Calculations on RuCo2NiSi8 [R3m] with SevenNet-0 (machine-learned potential) yield a mean atomic volume of 14 Å³ per atom.
Calculations on β-Ta [P42/mnm] (-1% biaxial strain in the (001) plane) with PBE yield a mean atomic volume of 18 Å³ per atom. As measured, unstrained Ta (P-421m) has a volume of 18.44 Å³/atom (295 K, diffraction).
With PBE, we obtain for alpha-MoSi2 [I4/mmm] (-0.8% uniaxial strain along [110]) a mean atomic volume of 14 Å³ per atom. Experiment gives unstrained MoSi2 (I4/mmm) a volume of 13.42 Å³/atom (diffraction).
With rev-vdW-DF2, we obtain for HgZnSe2 [P-3m1] a mean atomic volume of 26 Å³ per atom.